| Formula | Space group | Case | Theory | Remark | Result | measured |
|---|---|---|---|---|---|---|
| tetragonal LiLaO2 (lithium lanthanum oxide) | P4/nmm, #129 | - | r2SCAN+rVV10 | - | volume 13 Å3/atom | - |
| NbFeSi | Pnma | - | r2SCAN, from the optical spectrum | - | intraband plasma energy ħω_p 2.49 eV | - |
| tetragonal RbC2O2 | P4/mmm, #123 | - | r2SCAN+rVV10 | - | theoretical density 2.70 g/cm3; atomization energy per atom 5.48 eV per atom | - |
| orthorhombic CsLiHf2S5 (cesium lithium hafnium sulfide) | Cmcm, #63 | - | HSE06 | - | calculated minimum vertical gap between the valence and conduction bands 2.42 eV; calculated band gap including spin-orbit coupling 2.39 eV | - |
| LiBe2F5 | P21 | - | r2SCAN+rVV10 | without LO-TO splitting | highest phonon wavenumber at q = 0 (without LO–TO splitting) 920 1/cm | - |
| tetragonal HoB2C2 | P4/mbm, #127 | - | PBEsol, fully quasi-harmonic | - | full-QHA α_V/3 at 300 K (PBEsol) 6.4 ppm/°C | - |
| Pb2MgMoO6 | Pmn21 | - | HSE06 | - | calculated E_g 2.6 eV | - |
| cubic ScTcAl2 intermetallic | Fm-3m, #225 | - | r2SCAN | - | net magnetization 0.0 μB per atom | - |
| tetragonal YSbTe4 | P4/nmm, #129 | - | LDA | - | theoretical density 7.11 g/cm3; total DOS at the Fermi energy 0.25 per eV per atom | - |
| cubic LiMgPdPt intermetallic | F-43m, #216 | - | PBEsol | - | smallest principal value of the phonon-limited resistivity tensor at 300 K 3.06 micro-ohm cm; electrical resistivity anisotropy ratio (max/min) 1.00; ρ_ph(77 K) from Ziman's resistivity formula 0.57 micro-ohm cm; temperature coefficient of resistivity (TCR) due to electron-phonon scattering at 300 K 0.36 % per K; τ_Drude(300 K) 34.7 fs; PBEsol plasma energy 6.79 eV | - |
| orthorhombic CsNd2CuSe4 (cesium neodymium copper selenide) | Cmcm, #63 | - | PBEsol, harmonic | - | upper edge of the PBEsol phonon spectrum 212 1/cm; GGA-PBEsol frequency of the leading phonon instability (negative, 0 if absent) 0 1/cm; lowest non-acoustic phonon frequency at Γ using the PBEsol functional (negative values denote imaginary modes) 32 1/cm; average Cu vibrational frequency (PBEsol) 113 1/cm; DFT-PBEsol per-axis ⟨u²⟩^(1/2) of Cu at T = 298 K 0.125 Å; DFT-PBEsol per-axis ⟨u²⟩^(1/2) of Cu at T = 0 K 0.0529 Å | - |
| hexagonal plumbous oxide | P63/mmc, #194 | - | r2SCAN | - | ΔE_f -0.9 eV per atom | PbO (phase not stated): formation enthalpy -217.32 kJ/mol (298.15 K) |
| tetragonal YRh2B2 (yttrium rhodium boride) | I4/mmm, #139 | - | phonons alone in PBEsol, at 300 K | - | electron mean free path at 300 K 7.8 nm | - |
| tetragonal YPt2Al2 intermetallic | P4/nmm, #129 | - | r2SCAN | - | width of the energy window where the principal components of Re ε differ in sign 0.00 eV; C* value in CIELAB colour space 15; lightness L* 81; CIELAB a* -2; b* 15; smallest eigenvalue of the plasma frequency tensor 2.68 eV | - |
| hexagonal iridium monoboride | P-6m2, #187 | - | r2SCAN, from the optical spectrum | - | intraband plasma energy ħω_p 5.21 eV | - |
| orthorhombic Ca5Ga2As6 (calcium gallium arsenide) | Pbam, #55 | - | r2SCAN, of the electrons alone, at long wavelengths | - | optical index n 3.229; optical birefringence 0.228 | - |
| cubic TiTaRu2 intermetallic | Fm-3m, #225 | - | r2SCAN | - | net magnetization 0.0 μB per atom | - |
| Zn(CN)2 | P-43m | - | HSE06 | - | calculated minimum vertical gap between the valence and conduction bands 7.86 eV | - |
| tetragonal USnTe (uranium tin telluride) | P4/nmm, #129 | - | PBEsol | - | volume 26 Å3/atom | volume 27.61 Å³/atom (diffraction) |
| Nb3AuZn | P213 | - | PBEsol | - | full-QHA α_V/3 at 300 K (PBEsol) 8.6 ppm/°C; magnitude ratio of negative to positive mode contributions to the CTE at 300 K (PBEsol) 0.0 % | - |
| BeGa2Se4 | I-42m | - | G0W0 with spin-orbit coupling | - | calculated E_g 2.7 eV | - |
| fluorite-type magnesium difluoride | - | - | r2SCAN | - | ΔE_f -3.7 eV per atom | MgF2 (P42/mnm): formation enthalpy -1123.4 kJ/mol (298 K) |
| rhombohedral Sr2CrOsO6 (strontium chromium osmium oxide) | R-3, #148 | - | r2SCAN | - | hole effective mass in the heaviest direction 2.18 m_e; splitting between the top two valence bands at the VBM 0.04 eV; minimum energy separation to the next conduction band for states near the CBM 0.02 eV; minimum splitting between the top two valence bands near the VBM 0.01 eV | - |
| orthorhombic ScNbB4 (scandium niobium boride) | Immm, #71 | - | r2SCAN | - | phonon-limited resistivity at 300 K along the most conductive direction (r2SCAN) 7.70 micro-ohm cm; r2SCAN electrical resistivity anisotropy ratio (max/min) 1.09; phonon-limited resistivity at 77 K from the Ziman formula (r2SCAN) 0.41 micro-ohm cm; temperature coefficient of resistivity (TCR) due to electron-phonon scattering at 300 K 0.511 % per K; Drude relaxation time at 300 K (r2SCAN) 33.9 fs; Drude plasma frequency calculated with r2SCAN 4.24 eV | - |
| CH3NH3F | R3m | - | r2SCAN+rVV10 | - | ΔE_f -0.6 eV per atom | - |
| BaPbS2 | P4/mmm | - | DD-r2SCANH with spin-orbit coupling | - | calculated E_g 1.1 eV | - |
| orthorhombic ordered Ge0.5Si2.5P2 | Imm2, #44 | - | r2SCAN | - | theoretical density 2.44 g/cm3; decomposition energy (negative if stable) 75 meV atom⁻¹; atomization energy per atom 4.15 eV per atom | - |
| NaAuTe | P63/mmc | element: Na | r2SCAN+rVV10, harmonic | - | frequency of the lowest-lying optic mode at the Brillouin-zone centre (r²SCAN, imaginary taken as negative) -13 1/cm; largest vibrational wavenumber at the Brillouin-zone centre (r2SCAN, LO shift omitted) 168 1/cm; lowest phonon frequency at cell-doubling wave vectors from r2SCAN (negative values denote imaginary modes) 17 1/cm; largest imaginary phonon frequency (r2SCAN, given as negative, 0 if none) -13 1/cm; upper limit of the r2SCAN phonon spectrum 174 1/cm | - |
| Zr(CN2)2 | C2/c | - | r2SCAN+rVV10 | - | ΔE_f -0.6 eV per atom | - |
| famatinite-type Cu3AsSe4 | - | - | anisotropic Eliashberg theory in PBEsol | - | T_c obtained by solving the anisotropic Eliashberg equations 0.0 K | - |
| monoclinic Sr2ThMn2As4 (strontium thorium manganese arsenide) | C2/m, #12 | - | r2SCAN | - | conduction-band effective mass 0.41 m_e | - |
| rhombohedral ordered In0.5Ga0.5S | R3m, #160 | - | an independent-particle absorption spectrum (r2SCAN+rVV10, shifted to HSE06's gap) | - | birefringence at 589 nm 0.229; refractive index at a wavelength of 589 nm 2.74; calculated absorption onset relative to the band gap 0.13 eV | - |